Simulation summary

## VTaNbIr [F-43m], on the lattice of TiTaNbIr
mBEEF results
density of states within about 0.2 eV of the Fermi energy: 0.518 states/eV per atom

## YRhC2 [Amm2], -2% uniaxial strain along [010]
OFR2 results
atomic volume: 13.1 Å^3/atom

## Os<sub>4</sub>Al<sub>3</sub>Si [P4/mmm]
DFT-PBEsol results
bulk modulus: 265 GPa

## Pt<sub>4</sub>CuAgGa<sub>2</sub> [Cmmm]
DFT-HSE06 results
theoretical band-gap energy: 0.00 eV

## TeO<sub>3</sub> [R-3c], +0.8% biaxial strain in the (10-10) plane
DFT-PBEsol results
remark: without LO-TO splitting
highest Γ-point phonon frequency: 778 cm⁻¹

## TiPtTe<sub>4</sub> [P-3m1]
DFT (LDA) results
density of states within about 0.2 eV of the Fermi energy: 0.440 states/eV per atom

## CsAg2Bi [Pmmn]
PET-MAD-S 1.6 (machine-learned potential) results
G<sub>H</sub>: 8.49 GPa
E<sub>Hill</sub>: 21.98 GPa
highest Γ-point phonon frequency of the simulation cell: 159.7 cm⁻¹
Poisson's ratio (Hill): 0.295
polycrystalline longitudinal sound velocity: 2.095 km s⁻¹
aggregate shear-wave velocity V<sub>S</sub>: 1.130 km s⁻¹

## Ti<sub>3</sub>NbNi<sub>2</sub> [P4/mmm]
WC results
theoretical band-gap energy: 0.00 eV

## B3 MgS
PET-OMat-S (machine-learned potential) results
atomic volume: 23.1 Å^3/atom
lab value: MgS (Fm-3m): volume = 17.61 Å³/atom (diffraction)

## Ag<sub>2</sub>Cu<sub>2</sub>Al<sub>5</sub>In<sub>3</sub> [Fmm2]
rev-vdW-DF2 results
density of states within about 0.4 eV of the Fermi energy: 0.310 states/eV per atom

## Cd<sub>2</sub>In<sub>2</sub>O<sub>5</sub> [R3m], on the lattice of Zn2In2O5
DFT-HSE06 results
average nearest-neighbor distance: 2.062 Å
avg. NN distance at the Cd site (4 neighbors): 2.086 Å

## SrClBr [R-3m], on the lattice of BaClBr
DFT-HSE06 results
remark: without LO-TO splitting
highest Γ-point phonon frequency: 155 cm⁻¹

## TiPt<sub>2</sub>SSe<sub>5</sub> [P3m1]
rVV10 results
bulk modulus: 47 GPa

## FeAl [Imma], +3% biaxial strain in the (001) plane
MS-PBEl results
remark: doubtful: it relaxed to a cell whose proportions differ from the given one's by over 8%
net magnetization: 1.02 μ_B/atom

## TiV<sub>2</sub>Mn<sub>3</sub> [P4/mmm]
PET-OMat-S (machine-learned potential) results
remark: without LO-TO splitting
highest Γ-point phonon frequency: 343 cm⁻¹

## MgPtSi [P4/nmm]
OFR2 results
density of states within about 0.2 eV of the Fermi energy: 0.534 states/eV per atom

## Mg2Cu3Bi [R-3m]
r²SCAN+D3(BJ)-ATM results
density of states within about 0.2 eV of the Fermi energy: 0.340 states/eV per atom

## Zn<sub>7</sub>Rh [Fm-3m]
DFT-PBEsol results
bulk modulus: 125 GPa

## In<sub>2</sub>SnGeSe<sub>4</sub> [P2/m]
DFT (LDA) results
atomic volume: 23.7 Å^3/atom

## IrAl3 [Cmcm]
vdW-DF-cx results
atomic volume: 15.2 Å^3/atom

## NaAgSe [Cmme]
TASK results
hole effective mass (harmonic mean over directions): 1.188 m_0

## ZrTa2C [P63/mmc], on the lattice of ZrW2C
DFT-HSE06 results
density of states within about 0.2 eV of the Fermi energy: 0.657 states/eV per atom

## YAlO<sub>3</sub> [R-3c], on the lattice of PrAlO3
rMS-RPBEl results
theoretical band-gap energy: 5.38 eV

## MoSSe [Cm]
HSE06+D3(BJ) results
theoretical minimum direct energy gap: 1.927 eV